## SbAsTeSe<sub>2</sub> in No. 160
HSE06+D3 results
calculated minimum direct band gap: 0.20 eV
crystal density: 6.43 g/cm³
E<sub>hull</sub> (compound itself excluded from the hull): 7 meV/atom

## NiAc2O4 in I4/mmm
r²SCAN+U results
cell volume per atom: 14.6 Å3/atom

## LiBeP in No. 129
diffusion Monte Carlo on cohesion (with LDA's fixed nodes, against r²SCAN+rVV10) results
DMC correction to the cohesive energy: -0.28 eV/atom

## Cd<sub>13</sub>Sb<sub>10</sub> in No. 1
r²SCAN+rVV10 results
E<sub>hull</sub> (compound itself excluded from the hull): 18 meV/atom

## Zn<sub>7</sub>Ga<sub>11</sub>Sn<sub>7</sub>P<sub>25</sub> in No. 1
HSE results
calculated minimum direct band gap: 1.98 eV

## LiPb<sub>2</sub>CuO<sub>4</sub> in No. 107
r²SCAN results
magnetic moment per atom: 0.00 μ_B/atom

## Sm<sub>2</sub>Rh<sub>17</sub> in No. 166
GGA-PBE results
cell volume per atom: 16.1 Å3/atom

## SBr<sub>2</sub> in No. 2
r²SCAN+D4 results
cell volume per atom: 32.2 Å3/atom

## NaLu<sub>5</sub>S<sub>8</sub> in No. 12
HSE results
calculated E<sub>g</sub>: 2.36 eV

## Fe<sub>6</sub>RuBe<sub>2</sub> in No. 148
r²SCAN results
largest atom-resolved magnetic moment: 2.58 μB
magnetization: 1.75 T
magnitude of the spin polarization at the Fermi level: 15 %
energy of the lowest non-ferromagnetic order relative to the ferromagnetic state: 69.4 meV per magnetic atom

## MnSnO<sub>4</sub> in No. 109
r²SCAN+rVV10 results
crystal density: 6.22 g/cm³
E<sub>hull</sub> (compound itself excluded from the hull): 66 meV/atom
atomization energy per atom: 5.00 eV/atom

## GdIr<sub>2</sub>GeSi in No. 107
r²SCAN results
E<sub>f</sub>: -1.00 eV/atom

## SrRhO<sub>3</sub> in No. 74
r²SCAN results
crystal density: 6.53 g/cm³
E<sub>hull</sub> (compound itself excluded from the hull): 27 meV/atom
atomization energy per atom: 4.98 eV/atom
density of states at the Fermi level: 0.42 per eV per atom

## RbPd<sub>2</sub>Br<sub>5</sub> in No. 15
HSE results
calculated minimum direct band gap: 1.82 eV

## BaHfV<sub>2</sub>O<sub>8</sub> in No. 12
DD-r²SCANH with spin-orbit coupling results
energy by which the lowest direct gap exceeds the band gap with the DD-r2SCANH functional: 0.08 eV

## YHfSbO<sub>6</sub> in No. 149
r²SCAN results
cell volume per atom: 13.2 Å3/atom

## Ba<sub>2</sub>LuWO<sub>6</sub> in No. 139
r²SCAN+U results
cell volume per atom: 14.6 Å3/atom

## SrP2O6 in C2, compare: structure
GGA-PBE results
DFT-PBE atomic volume: 14.69 Å3/atom
PBE formation energy: -2.475 eV/atom
observed: SrP2O6 (phase not stated): formation enthalpy = -587.5 kcal/mol (derived from vapour pressure data, Knudsen effusion); SrP2O6 (P21/c): volume = 13.76 Å³/atom (diffraction)

## BaLa4Ir2Sn in I4/mcm
GGA-PBE results
cell volume per atom: 30.2 Å3/atom

## ScCrF5 in C2/m
r²SCAN+U+rVV10 results
cell volume per atom: 14.8 Å3/atom

## Ba<sub>3</sub>Y<sub>2</sub>WO<sub>9</sub> in No. 164
r²SCAN results
shear modulus: 73 GPa
Young's modulus: 185 GPa

## NaLiAu<sub>2</sub>S<sub>4</sub> in No. 12
DD-r²SCANH with spin-orbit coupling results
energy by which the lowest direct gap exceeds the band gap with the DD-r2SCANH functional: 0.85 eV

## PbW<sub>2</sub>O<sub>7</sub> in No. 42
HSE results
calculated E<sub>g</sub>: 1.31 eV

## V<sub>2</sub>BrCl<sub>7</sub> in No. 6
r²SCAN+U+rVV10 results
crystal density: 3.00 g/cm³
E<sub>hull</sub> (compound itself excluded from the hull): 45 meV/atom